Calculated properties

| Formula | Symmetry | System | Method | Remark | Result | measured |
|---|---|---|---|---|---|---|
| Cu3S2Se | P-6m2 | +2.4% uniaxial strain along [0001], other dimensions held | rev-vdW-DF2 | - | electronic density of states near the Fermi level (within about 0.4 eV) 0.309 states/eV per atom | - |
| cubic HfPbO3 | - | - | r2SCAN | - | cell volume per atom 14 Å^3/atom | HfPbO3 (Pbam): volume = 14.12 Å³/atom (diffraction) |
| SnS2 | - | sheet | revPBE+D3(BJ) | - | average electron effective mass 0.36 m_e | - |
| TaW3Si8 | No. 10 | - | r2SCAN | - | mean distance between the tantalum site and the 10 closest atoms 2.635 Å | - |
| AuPd2 | No. 63 | at 8 GPa | PBEsol | - | a 3.890 Å; b-axis lattice constant 11.66 Å; lattice constant c 3.904 Å; ρ 15.37 g/cc; mean NN distance 2.737 Å | - |
| Ga2AlTl3S3Se3 | No. 8 | - | r2SCAN | doubtful | hole eff. mass (directional harmonic avg.) 0.476 m_e | - |
| SnSi5 | No. 156 | - | PET-MAD-S 1.6 (machine-learned potential) | - | elastic constant C44 39.24 GPa | - |
| C15 W2Zr | - | -3.6% biaxial strain in the (001) plane | r2SCAN | - | cell volume per atom 18 Å^3/atom | unstrained W2Zr (Fd-3m): volume = 18.40 Å³/atom (diffraction) |
| NaCl-type SnSb | - | - | r2SCAN | without LO-TO splitting | top zone-centre optical mode 70 cm⁻¹ | - |
| HfTaN | Pm | - | PET-OMat-S (machine-learned potential) | - | bulk modulus K 223 GPa | - |
| La2MgIn9 | P-3m1 | +1.5% biaxial strain in the (0001) plane | r2SCAN+rVV10 | - | electronic density of states near the Fermi level (within about 0.4 eV) 0.489 states/eV per atom | - |
| PbZrBa2O6 | No. 225 | - | PBEsol | - | average electron effective mass 0.37 m_e | - |
| ZnMg2O3 | No. 187 | +1% biaxial strain in the (0001) plane | r2SCAN | - | computed Eg^dir 2.976 eV | - |
| ZrGeTe4 | No. 36 | -1.2% uniaxial strain along [001] | r2SCAN+D3(BJ) | - | longest Ge bond length in the first coordination shell 2.844 Å; strain averaged over the two transverse directions 0.338 % | - |
| AlGa2As3 | No. 44 | -0.8% uniaxial strain along [010] | PBE+D3 | - | cell volume per atom 23 Å^3/atom | - |
| Ti5MoN6 | C2/m | -1.2% uniaxial strain along [001] | r2SCAN | - | electronic density of states near the Fermi level (within about 0.4 eV) 0.427 states/eV per atom; E_strain 1.965 meV atom⁻¹; σ (uniaxial, tension positive) -5.122 GPa | - |
| SnSi3 | No. 115 | - | GFN1-xTB (tight binding) | - | lowest optical-branch frequency at the BZ center (negative for an imaginary mode) 74.01 cm⁻¹ | - |
| NiCo3Si8 | No. 65 | -1% biaxial strain in the (010) plane | PBE | - | electronic density of states near the Fermi level (within about 0.4 eV) 0.266 states/eV per atom; E_strain 1.555 meV atom⁻¹; direction-averaged in-plane stress σip (positive for tension) -2.035 GPa | - |
| Nb2Co2CuAg | Pmma | +4.5% shear strain between [100] and [010] | AM05 | - | electronic density of states near the Fermi level (within about 0.4 eV) 1.319 states/eV per atom; near-EF spin polarization -2.74 %; largest local magnetic moment (spin contribution) 0.410 μ_B | - |
| AlGaInP3 | No. 156 | +2% biaxial strain in the (0001) plane | PET-OMAD-S+D3(BJ) (machine-learned potential) | - | E_strain 8.368 meV atom⁻¹; direction-averaged in-plane stress σip (positive for tension) 3.073 GPa | - |
| 2H-NbSe2 | P63/mmc | -0.5% biaxial strain in the (0001) plane | GFN1-xTB (tight binding) | doubtful: it relaxed to a cell whose proportions differ from the given one's by over 8% | electronic density of states near the Fermi level (within about 0.2 eV) 1.429 states/eV per atom; E_strain 0.126 meV atom⁻¹; direction-averaged in-plane stress σip (positive for tension) -0.554 GPa | - |
| Mg5SSe2Te2 | No. 44 | - | LDA | - | E_f -1.1 eV per atom | - |
| Mg3S2Se | P31m | - | PBEsol | - | E_f -1.3 eV per atom | - |
| NbZrN2 | P-6m2 | - | PBEsol | - | electronic density of states near the Fermi level (within about 0.2 eV) 0.376 states/eV per atom; avg. Fermi velocity vF 4.334 10⁵ m/s | - |